First-principles data

SnPbSi4Ge6 (C2) | TASK | calculated E_g: 0.36 eV
Ba₂PtH₆ (Cmce), (110)-oriented surface, 5.4 Å film | HSE06 | calculated E_g: 2.94 eV
RbBH₄, (001)-oriented film, about 10 Å thick (on the ordered crystal's own axes), with Cl for the outermost H | PBE | calculated E_g: 1.34 eV
WS3 (P4/ncc), sheet, 3 layers | rev-vdW-DF2 | calculated E_g: 0.98 eV
ZrTiO₄ (C2/m), (110)-oriented surface, 11.0 Å film | r2SCAN+D3(BJ) | calculated E_g: 3.69 eV; vs experiment: bulk ZrTiO4 (alloy, Pbcn): band gap 3.65 eV (diffuse reflectance at room temperature)
YTaO4 (P21), (100) surface, 10.2 Å film | HSE06@PBE | calculated E_g: 4.85 eV; vs experiment: bulk YTaO4 (phase not stated): optical gap 5.2 eV (luminescence excitation spectrum)
TiSb₂, (101)-oriented film, about 11 Å thick | LDA | calculated E_g: 0.00 eV
ZnCdIn₄O₈ (F-43m) | HSE06@PBE | calculated E_g: 2.39 eV